Simulation summary

[DFT-r2SCAN] ordered Mg₀.₂Zn₀.₈O in Cm, N substituting for O (NO) (site 5 of 5), 20% N: cell parameter a = 10.71 Å, lattice constant b = 3.147 Å, lattice parameter c = 7.955 Å, average nearest-neighbor distance at the 4-coordinate dopant site = 1.962 Å, ΔV/V (per-atom volumes) = -0.423 %
[DFT-PBE] Ti₂Si₃C₅ in R3m: cell parameter a = 3.174 Å, lattice parameter c = 39.67 Å
[DFT-PBEsol] Fe₂Se₃O₉ in P6₃/m (remark: not the ground state): cell parameter a = 7.916 Å, lattice parameter c = 7.317 Å [expt.: a = 7.872, c = 7.326 Å (293 K, diffraction)]
[DFT-PBEsol] ordered AlP₀.₅Sb₀.₅ in P4̄m2: cell parameter a = 4.106 Å, lattice parameter c = 5.827 Å, volumetric mass density = 3.494 g/cm3, average nearest-neighbour interatomic distance = 2.473 Å, mean separation ⟨d⟩ between aluminum and its 4 closest neighbors = 2.521 Å